crystal & space group & method & remark & result & measured \\
\hline
quadruple perovskite CeCu3Mn4O12 & - & r2SCAN meta-GGA & - & largest atom-resolved magnetic moment 2.84 Bohr magnetons; μ0M 0.61 T; magnitude of the spin polarisation of the Fermi-level density of states 3 %; energy of the lowest non-ferromagnetic order relative to the ferromagnetic state -85 meV per magnetic atom & - \\
manganese dioxide & Pbcn & r2SCAN+U & - & largest atom-resolved magnetic moment 2.51 Bohr magnetons; μ0M 0.00 T; energy of the lowest non-ferromagnetic order relative to the ferromagnetic state -13 meV per magnetic atom & MnO2 (rutile, P42/mnm): ordered moment = 2.34 μB (for Mn, neutron scattering) \\
Co2InSe2 & I4/mmm & r2SCAN+rVV10 & - & largest atom-resolved magnetic moment 2.12 Bohr magnetons; μ0M 0.00 T; magnitude of the spin polarisation of the Fermi-level density of states 0.00 %; energy of the lowest non-ferromagnetic order relative to the ferromagnetic state -5 meV per magnetic atom & - \\
Gd2O2(CO3) & Cmcm & r2SCAN meta-GGA & - & largest atom-resolved magnetic moment 6.87 Bohr magnetons; μ0M 0.00 T; energy of the lowest non-ferromagnetic order relative to the ferromagnetic state -3 meV per magnetic atom & - \\
Ti2FeCo3Ga2 & Pn-3m & r2SCAN meta-GGA & - & largest atom-resolved magnetic moment 1.45 Bohr magnetons; μ0M 0.00 T; magnitude of the spin polarisation of the Fermi-level density of states 0.00 % & - \\
Tl3Ni2F7 & Cmmm & r2SCAN+U+rVV10 & - & largest atom-resolved magnetic moment 1.73 Bohr magnetons; μ0M 0.00 T; energy of the lowest non-ferromagnetic order relative to the ferromagnetic state -55 meV per magnetic atom & - \\
FeCo2BeSi2 & Cmmm & r2SCAN meta-GGA & the magnetic order is undecided & largest atom-resolved magnetic moment 0.34 Bohr magnetons; μ0M 0.07 T; magnitude of the spin polarisation of the Fermi-level density of states 46 % & - \\
EuGa3Nb12O35F & P1 & r2SCAN meta-GGA & the magnetic order is undecided & largest atom-resolved magnetic moment 6.39 Bohr magnetons; μ0M 0.13 T; energy of the lowest non-ferromagnetic order relative to the ferromagnetic state 0.0 meV per magnetic atom & - \\
Sc23MoTeSe23S24 & P1 & r2SCAN meta-GGA & the magnetic order is undecided & largest atom-resolved magnetic moment 1.90 Bohr magnetons; μ0M 0.02 T; energy of the lowest non-ferromagnetic order relative to the ferromagnetic state 0.0 meV per magnetic atom & - \\
Ta4MoS10 & Cm & r2SCAN+rVV10 & the magnetic order is undecided & largest atom-resolved magnetic moment 0.33 Bohr magnetons; μ0M 0.08 T; magnitude of the spin polarisation of the Fermi-level density of states 39 %; energy of the lowest non-ferromagnetic order relative to the ferromagnetic state 0.0 meV per magnetic atom & - \\
Ni8AlGe7Te8O48 & P312 & r2SCAN+U & the magnetic order is undecided & largest atom-resolved magnetic moment 1.77 Bohr magnetons; μ0M 0.14 T; magnitude of the spin polarisation of the Fermi-level density of states 87 %; energy of the lowest non-ferromagnetic order relative to the ferromagnetic state -3 meV per magnetic atom & - \\
ZnV7O17 & C2/m & r2SCAN+U & the magnetic order is undecided & largest atom-resolved magnetic moment 0.70 Bohr magnetons; μ0M 0.10 T; energy of the lowest non-ferromagnetic order relative to the ferromagnetic state 0.0 meV per magnetic atom & - \\
Ca7BeNb8F48 & P1 & r2SCAN meta-GGA & the magnetic order is undecided & largest atom-resolved magnetic moment 0.49 Bohr magnetons; μ0M 0.09 T; energy of the lowest non-ferromagnetic order relative to the ferromagnetic state 0.0 meV per magnetic atom & - \\
CuMn7Si16O40 & P1 & r2SCAN+U & - & largest atom-resolved magnetic moment 4.18 Bohr magnetons; μ0M 0.07 T; energy of the lowest non-ferromagnetic order relative to the ferromagnetic state -5 meV per magnetic atom & - \\
NaSr5GdMg5O12 & P2_1/m & r2SCAN meta-GGA & the magnetic order is undecided & largest atom-resolved magnetic moment 6.89 Bohr magnetons; μ0M 0.26 T; energy of the lowest non-ferromagnetic order relative to the ferromagnetic state 0.0 meV per magnetic atom & - \\
Ho6Ni13Ga3 & Cmcm & r2SCAN meta-GGA & 4f moments left out; the magnetic order is undecided & largest atom-resolved magnetic moment 0.33 Bohr magnetons; μ0M 0.02 T; magnitude of the spin polarisation of the Fermi-level density of states 3 %; energy of the lowest non-ferromagnetic order relative to the ferromagnetic state 0.0 meV per magnetic atom & - \\
Bi2Fe4O9 & Pbam & HSE06 hybrid DFT & - & largest atom-resolved magnetic moment 3.99 Bohr magnetons; μ0M 0.00 T; energy of the lowest non-ferromagnetic order relative to the ferromagnetic state -186 meV per magnetic atom & ordered moment = 3.52 μB (single crystal, for Fe, 15 K, single-crystal neutron diffraction) \\
chromium tantalate & I4_1md & PBE0 & - & largest atom-resolved magnetic moment 2.46 Bohr magnetons; μ0M 0.00 T; energy of the lowest non-ferromagnetic order relative to the ferromagnetic state -1 meV per magnetic atom & - \\
CoNi3N & Pm-3m & r2SCAN meta-GGA & - & largest atom-resolved magnetic moment 2.08 Bohr magnetons; μ0M 0.72 T; magnitude of the spin polarisation of the Fermi-level density of states 69 %; energy of the lowest non-ferromagnetic order relative to the ferromagnetic state 94 meV per magnetic atom & - \\
Ba2VS4 & Pnma & r2SCAN meta-GGA & the magnetic order is undecided & largest atom-resolved magnetic moment 0.86 Bohr magnetons; μ0M 0.06 T; energy of the lowest non-ferromagnetic order relative to the ferromagnetic state 4 meV per magnetic atom & - \\
Co2Ni6Be3ZnSi4 & F-43m & r2SCAN meta-GGA & - & largest atom-resolved magnetic moment 0.93 Bohr magnetons; μ0M 0.00 T; magnitude of the spin polarisation of the Fermi-level density of states 0.00 %; energy of the lowest non-ferromagnetic order relative to the ferromagnetic state -11 meV per magnetic atom & - \\
CdGa32Al3N36 & P3 & r2SCAN meta-GGA & the magnetic order is undecided & largest atom-resolved magnetic moment 0.11 Bohr magnetons; μ0M 0.01 T; magnitude of the spin polarisation of the Fermi-level density of states 67 % & - \\
La4CrHfRu2O12 & P2_1/c & r2SCAN meta-GGA & the magnetic order is undecided & largest atom-resolved magnetic moment 2.32 Bohr magnetons; μ0M 0.00 T & - \\
Pt4AgAu & C2/m & r2SCAN meta-GGA & the magnetic order is undecided & largest atom-resolved magnetic moment 0.27 Bohr magnetons; μ0M 0.10 T; magnitude of the spin polarisation of the Fermi-level density of states 13 %; energy of the lowest non-ferromagnetic order relative to the ferromagnetic state 0.0 meV per magnetic atom & - \\